With PBEsol, we obtain for Ge5Si7 (space group P3m1) an atomic volume of 21.2 Å³ per atom.

Calculations on TiMoN2 (space group P-3m1) with LDA yield an atomic volume of 9.4 Å³ per atom.

Calculations on TaSi2 (space group I4/mmm) with SevenNet-0 (machine-learned potential) yield an atomic volume of 15.0 Å³ per atom. Measurements on TaSi2 (P6422) find a volume of 14.47 Å³/atom (diffraction).

With PET-OMat-S (machine-learned potential), we obtain for MgCu2 (space group I4/mmm) an atomic volume of 14.1 Å³ per atom. As measured, MgCu2 (Fd-3m) has a volume of 14.42 Å³/atom (diffraction).

With PET-OMAD-S (machine-learned potential), we obtain for TiMo (space group Cmmm) an atomic volume of 15.4 Å³ per atom.

With GFN1-xTB (tight binding), we obtain for Al4SbP3 (space group P-43m) an atomic volume of 22.1 Å³ per atom.

With PBE, we obtain for TiGe (space group P6_3/mmc) an atomic volume of 21.7 Å³ per atom.

Calculations on Li3FeN2 (space group Ibam) (-0.5% uniaxial strain along [010]) with PET-OMat-S (machine-learned potential) yield an atomic volume of 9.0 Å³ per atom.